When Li3S2Se (P4/mmm, tetragonal) (at 5 GPa) is calculated with PBE, the relative volume change is -8.544 %.

When AlB3N4 (Imm2, orthorhombic) (at 4 GPa) is calculated with HSE06@PBE, the calculated electronic band gap is 3.42 eV.

When As2In4NP (R3m, rhombohedral) is calculated with LAK, the density of states within about 0.2 eV of the Fermi energy is 0.069 states/eV per atom.

We ran MACE-MPA-0 (machine-learned potential) on Ni5Pd3 (I4/mmm, tetragonal) and found that its atomic volume is 12.7 Å3/atom.

We ran r2SCAN on C2GeSi5 (Cmm2) and found that its atomic volume is 15.1 Å3/atom.

We ran HSE06@PBE on ClMg2P (R3m, rhombohedral) (-2.4% biaxial strain in the (0001) plane) and found that its calculated lowest direct band-gap energy E_dir is 0.970 eV.

When an atomically thin sheet of MoS4W is calculated with LDA, the electron affinity (EA) is 4.38 eV.

When MgO4Zn3 (R-3m, rhombohedral) is calculated with r2SCAN, the formation energy is -1.89 eV atom⁻¹.

When 4H-germanium is calculated with TPSS, the atomic volume is 23.8 Å3/atom. Measurements on Ge (Fd-3m) find a volume of 22.63 Å³/atom (298 K, diffraction).

When Co2O7Si2 (C2/c, monoclinic) is calculated with r2SCAN, the maximum site-projected spin moment is 3.040 μB.

When VAlO3 (R3c) (spins alternating (0001) planes) is calculated with PBE, the atomic volume is 9.5 Å3/atom.

When MnMo (R-3m, rhombohedral) is calculated with PBE (remark: not the ground state), the density of states within about 0.2 eV of the Fermi energy is 1.247 states/eV per atom, the mean carrier speed at the Fermi energy is 3.846 10⁵ m/s, the spin polarization near EF is 0.08 % and the maximum site-projected spin moment is 1.717 μB.